Cd4Hg2S4TeSe (space group P1), +3% isotropic strain within the (001) plane by Stillinger-Weber (force field) -> lowest optical phonon at the zone centre (negative if imaginary) 62.37 cm⁻¹
CaSn3Se4 (space group Pm-3m) by rVV10 -> highest zone-centre vibration of the computed cell 159.9 cm⁻¹
BaBiO3 (space group R3) by DFT (r2SCAN) -> volume 18.2 Å³ per atom [experimental value: BaBiO3 (C2/m): volume 16.42 Å³/atom (diffraction)]
gray tin (Sn), -2.4% isotropic strain within the (001) plane by TM -> density of states within about 0.2 eV of the Fermi level 0.041 states/eV per atom, energy relative to the unstrained cell 10.26 meV/atom, mean in-plane stress, positive in tension -1.824 GPa